DFT results

B33 NiTi in Cmcm, #63, -1% equibiaxial strain in (001); PBEsol; volume: 13.2 Å³/atom [experiment: unstrained NiTi (P21/m): volume 13.69 Å³/atom (diffraction)]
Si₃As₄ in Fd-3m, #227; MS1; volume: 19.7 Å³/atom
MgPd3Ag2 in P-3m1; GAM; volume: 17.2 Å³/atom
Sc₂CH₂ in P-3m1, #164, -0.5% equibiaxial strain in (0001); PET-OMat-S (machine-learned potential); volume: 10.7 Å³/atom
NaAg3Br3I in Cm; PBEsol; volume: 31.2 Å³/atom
AgCuAl₂Te₄ in I-42m, #121; PBEsol+D3(BJ); volume: 27.3 Å³/atom
CoAgTe₄ in P2/m, #10, at 1 GPa; SevenNet-l3i5 (machine-learned potential); volume: 25.0 Å³/atom
BaNbNO₂ in P4mm, #99; rSCAN; volume: 14.7 Å³/atom